Simulation summary

Compound & Symmetry & Case & Functional & Calculated bandgap [eV] & measured \\
\hline
Al5Si4C4N5 & Cmc21 & - & HSE06 hybrid DFT & 3.56 & - \\
GaCsSe3 & R-3 & - & HSE06 hybrid DFT & 2.65 & GaCsSe3 (monoclinic, one-dimensional chains with diselenide units, P21/c): band gap 2.17 eV (powder, UV/vis diffuse reflectance) \\
Cd4MgCa5O10 & C2/m & - & HSE06 hybrid DFT & 3.75 & - \\
stannite CdAg2GeSe4 & - & - & r2SCAN meta-GGA & 0.29 & - \\
Zr35N36 & P-6m2 & - & r2SCAN meta-GGA & 0.00 & - \\
monoclinic NiP2 & C2/c & - & HSE06 hybrid DFT & 1.07 & optical gap 0.73 eV (298 K) \\
Bi6Pb5Ti9Cs2 & R-3m & - & r2SCAN+rVV10 & 0.00 & - \\
PdTi8As4Te8 & R-3m & - & r2SCAN meta-GGA & 0.00 & - \\
ordered CsTe0.75Se0.25 & Cmmm & - & r2SCAN+rVV10 & 0.60 & - \\
MgSi4O9 & P-1 & - & HSE06 hybrid DFT & 6.97 & - \\
Si3SbBr & P3m1 & - & HSE06 with spin-orbit coupling & 1.28 & - \\
Sn5Hg6Cu12SiTe24 & C2 & - & HSEsol & 0.49 & - \\
LiCaCuSnS4 & I-4 & - & HSE06 hybrid DFT & 2.41 & - \\
NaGeN & Pnma & - & HSE06 hybrid DFT & 1.59 & - \\
YB3C3 & Pm-3n & - & HSE06 hybrid DFT & 1.04 & - \\
AlTlO2 & R32 & - & DD-RSH-CAM with spin-orbit coupling & 3.80 & - \\
Si4O8Se & P1 & start: r²SCAN & GW (G0W0 from r2SCAN) & 3.86 & - \\
TcSn16Zr6CeO48 & C2/m & - & HSE06 hybrid DFT & 2.86 & - \\
ZrSc3C2 & R-3m & - & r2SCAN meta-GGA & 0.00 & - \\
Lu2Th(CN2)5 & Pmmm & - & r2SCAN meta-GGA & 1.95 & - \\
Y3RbF10 & Fm-3m & - & HSE06 hybrid DFT & 9.30 & - \\
WTi3Sc4N8 & R-3m & - & r2SCAN meta-GGA & 0.00 & - \\
Ta2TlKTe2O12 & Imm2 & - & HSE06 hybrid DFT & 4.24 & - \\
HgSbTeF7 & P-1 & - & HSE06 hybrid DFT & 1.99 & - \\
Zn5S3F4 & C2221 & - & DD-r2SCANH with spin-orbit coupling & 4.16 & - \\
Hg2Rh4Mn2MgH & I4/mmm & - & r2SCAN meta-GGA & 0.00 & - \\
AlLaBr6 & P4122 & - & r2SCAN meta-GGA & 3.68 & - \\
SnNaP & P3m1 & - & HSE06 hybrid DFT & 1.14 & SnNaP (P63mc): band gap 0.95 eV (powder, diffuse reflectance) \\
Be7HgTe8 & F-43m & - & G0W0 with spin-orbit coupling & 2.05 & - \\
WP8O14 & R-3m & - & HSE06 hybrid DFT & 3.78 & - \\
Nb2SrSe4 & P212121 & - & HSE06 hybrid DFT & 1.11 & - \\
Rb2Lu2Ti3O10 & Pbca & - & r2SCAN meta-GGA & 2.70 & - \\